compound & space group & case & functional & remark & result & experiment \\
\hline
Y₃ScC₂Se₂ & P3m1 & (112̄0) surface plane, film thickness 5.5 Å & HISS & - & calculated direct band gap 1.184 eV & - \\
CaPd6As4 & P-6m2 & neutral Pd vacancy (11-fold site), 33-atom cell & GGA-PBEsol & - & DOS within ~0.4 eV of E_F 0.521 states/eV per atom & - \\
Sc₂RuZn₄ & P4/nmm & Y on the Sc site (10-fold site), 1 out of 8 & r²SCAN+SOC & - & energy of substitution 0.8 eV & - \\
Sn4GeSe10 & P-3m1 & Sb substituting for Sn (site 2 of 2), 1 in 12 & SOGGA & - & calculated gap between the highest occupied and lowest unoccupied levels 0.000 eV & - \\
MnSbO₄ & P2/c & - & HISS & - & maximum site-projected spin moment 3.497 μB & - \\
Nb₂CuCS₂ & P3m1 & (112̄0) surface plane, film thickness 5.0 Å & r²SCAN & doubtful: it includes the strain energy of another functional's geometry & surface energy γ 1.3 J m⁻² & - \\
Ti₃Se₄ & P6₃/m & Re on the Ti site, 1 out of 12 & r²SCAN+rVV10 & - & DOS within ~0.4 eV of E_F 0.590 states/eV per atom & - \\
β1-trinickel silicide & - & Cd on the Ni site, 1 out of 24 & AM05 & doubtful: it includes the strain energy of another functional's geometry & energy of substitution 2.2 eV & - \\
SrSbO₂Cl & P2₁/m & (010) surface plane, film thickness 12.5 Å & HSE & - & EA 1.6 eV & - \\
PdAl₅ & I4/mcm & Zn on the Pd site, 1 out of 8 & HSE & doubtful & energy of substitution 3.0 eV & - \\
WRh3 & I4/mmm & (100) surface, 5.7 Å film & SOGGA & - & DOS within ~0.2 eV of E_F 1.222 states/eV per atom & - \\
Ba₅Sb₄ & Cmce & (001) surface plane, film thickness 18.0 Å & DFT-LDA & - & ionization energy 2.1 eV & - \\
Ba₂P₇Br & P2₁/m & neutral vacancy on the P sublattice (site 5 of 5), periodic cell with 40 atoms & r²SCAN & - & total magnetization of the cell 1 μB; maximum site-projected spin moment 0.178 μB & - \\
Al₂SiS & I4̄2d & - & DFT-LDA & - & bulk modulus K 72 GPa & - \\
Fe₄CoPd₂Ni & P4/mmm & - & EAM (force field) & - & mean atomic volume 12 A^3/atom & - \\
HfTiCu & P4/nmm & (110) surface plane, film thickness 4.3 Å & DFT-LDA & doubtful: it includes the strain energy of another functional's geometry & surface energy γ 2.3 J m⁻² & - \\
Ce₂Ru₂Al & Cmce & - & HSEsol & - & calculated energy band gap 0.0 eV & - \\
ordered AlP₀.₅Sb₀.₅ & I4̄2d & Sn on the Sb site, 1 out of 16 & HSE & - & calculated largest spacing between adjacent energy levels near the Fermi level 1.059 eV; calculated gap between the highest occupied and lowest unoccupied levels 0.387 eV; total magnetization of the cell 1 μB; maximum site-projected spin moment 0.175 μB & - \\
Sr₃Cu₂Ga₇ & C2/m & (100) surface plane, film thickness 4.6 Å & optB88-vdW & doubtful: it includes the strain energy of another functional's geometry & surface energy γ 0.8 J m⁻² & - \\
CaYSc₂Se₄ & P2/m & Zr on the Ca site, 1 out of 4 & PET-MAD-S 1.6 (machine-learned potential) & - & energy of substitution 1.8 eV & - \\
HfSi2 & - & (0001) film, about 11 Å thick, with V for the outermost Hf & GGA-PBEsol & - & work function φ 4.1 eV & - \\
bismuth monobromide & P1̄ & Se on the Bi site (site 3 of 4), 1 out of 16 & r²SCAN+D3(BJ) & - & calculated gap between the highest occupied and lowest unoccupied levels 0.000 eV; calculated largest spacing between adjacent energy levels near the Fermi level 0.200 eV & undoped BiBr (C2/m): band gap 0.22 eV (infrared absorption at room temperature) \\
LiUO3 & R3c & (11-20) surface, 8.1 Å film & GGA-PBEsol & - & maximum site-projected spin moment 0.869 μB & - \\
ordered Mg₀.₁₂₅Cd₀.₈₇₅Te & I4̄2m & - & HISS & - & calculated largest spacing between adjacent energy levels near the Fermi level 2.053 eV; calculated gap between the highest occupied and lowest unoccupied levels 2.053 eV & - \\